Simulation summary

calcite-type MnCO3
functional: PBE0
lattice constant a: 4.775 Å
lattice constant c: 15.732 Å
measured: a = 4.775, c = 15.648 Å (single crystal, single-crystal X-ray diffraction)